DFT results

As measured, Bi2Te3 (R-3m) has a smallest direct gap of 0.18 eV. r2SCANh gives bismuth(III) telluride in Fmm2, orthorhombic a calculated min. direct gap of 0.993 eV.

DFT (r2SCAN) gives Mg2HgZnS4 in Cm a calculated min. direct gap of 1.768 eV.

DFT (PBEsol) gives KLaTi2O6 in Amm2 (started as Cm) a calculated min. direct gap of 2.029 eV.

DFT (r2SCAN) gives Sc4Cu4Se7S in Imm2, orthorhombic (at the lattice parameters of Cu4In4Se7S) a calculated min. direct gap of 1.527 eV.

In the lab, unstrained PbS (rocksalt, Fm-3m) shows a smallest direct gap of 0.41 eV (300 K, direct). sX-LDA gives PbS in Amm2 (+1.5% biaxial strain in the (001) plane) a calculated min. direct gap of 0.825 eV.

r2SCAN+D3(BJ) gives C10H8Br2F2N2Pt in P-1, triclinic (at 0.5 GPa) a calculated min. direct gap of 2.449 eV.

HSE06@PBE predicts that GeC in R-3m has a calculated min. direct gap of 2.632 eV.

HSE06+D3 predicts that C14H10Br2 in P21/c, monoclinic (at 1 GPa) has a calculated min. direct gap of 4.538 eV and a hole conductivity effective mass (directional harmonic mean) of 4.841 m_0.

RS-DDH predicts that AuRbCs4O2S in P4/mmm, tetragonal has a calculated min. direct gap of 3.375 eV.

In experiments on unstrained ZnO (P63mc), the band gap is 3.2 eV (300 K). hybrid DFT (HSE06) predicts that zinc(II) oxide in P3m1, trigonal (+3.6% biaxial strain parallel to (0001)) has a calculated min. direct gap of 2.395 eV and a median optical transition energy of 9.701 eV.

r2SCAN0 gives Sr4As2ClBr in P-1, triclinic (at 6 GPa) a calculated min. direct gap of 1.630 eV.

DD-RSH-CAM predicts that C2H7ClN4O5 in P21/c, monoclinic (at 2 GPa) has a calculated min. direct gap of 9.240 eV.

r2SCAN+D4 predicts that C13H12N2O2 in P-1, triclinic (+1.6% biaxial strain parallel to (001)) has a calculated min. direct gap of 2.633 eV.

Measurements on SiAs (C2/m) find a band gap of 1.45 eV (powder, diffuse reflectance). HSE06+D3(BJ) predicts that silicon arsenide in R3m, rhombohedral has a calculated min. direct gap of 2.115 eV.

HSE06+D3(BJ) predicts that C26H16O2 in P21/c, monoclinic (+1% biaxial strain parallel to (010)) (remark: doubtful: the cell isn't fully relaxed) has a calculated min. direct gap of 2.602 eV, a hole conductivity effective mass (directional harmonic mean) of 1.990 m_0, an E_strained − E_unstrained of 0.103 meV per atom and an average in-plane normal stress (+ tensile, − compressive) of 0.246 GPa.

HSE06+D3 gives C10H10Cl2ZnN6O2 in P-1, triclinic a calculated min. direct gap of 3.851 eV.

evGW0@r2SCAN predicts that GaIn6As7 in R3, rhombohedral has a calculated min. direct gap of 0.402 eV.

hybrid DFT (HSE06) predicts that ordered Ge0.875Si0.125 in P-4m2, tetragonal has a calculated min. direct gap of 1.164 eV.

PBE0 gives magnesium iron hexahydride in Fm-3m, cubic a calculated min. direct gap of 4.652 eV and a median optical transition energy of 9.838 eV.

hybrid DFT (HSE06) predicts that ZnInAsSe in R3m (+3% biaxial strain in the (0001) plane) has a calculated min. direct gap of 0.980 eV, a median optical transition energy of 4.978 eV, an E_strained − E_unstrained of 16.66 meV per atom and an average in-plane normal stress (+ tensile, − compressive) of 3.202 GPa.

r2SCAN0 gives HgZn4SeTe4 in P1, triclinic (+1.6% biaxial strain parallel to (001)) a calculated min. direct gap of 2.333 eV.

In the lab, W0.5Mo0.5S2 (alloy, 2H, P63/mmc) shows a smallest direct gap of 1.94 eV (80 K, reflectance spectroscopy). PBEsol0 gives ordered W0.5Mo0.5S2 in P-6m2, hexagonal a calculated min. direct gap of 2.672 eV.

Measurements on unstrained SiC (3C, F-43m) find a smallest direct gap of 6.0 eV (298 K). GFN1-xTB (tight binding) predicts that 51R-silicon carbide (uniaxial strain ε = +3.6% along [0001]) has a calculated min. direct gap of 2.985 eV.

GW (G₀W₀@r2SCAN) gives AuCl3 in P21/c (+2.25% biaxial strain in the (001) plane) a calculated min. direct gap of 3.340 eV and a median optical transition energy of 8.050 eV.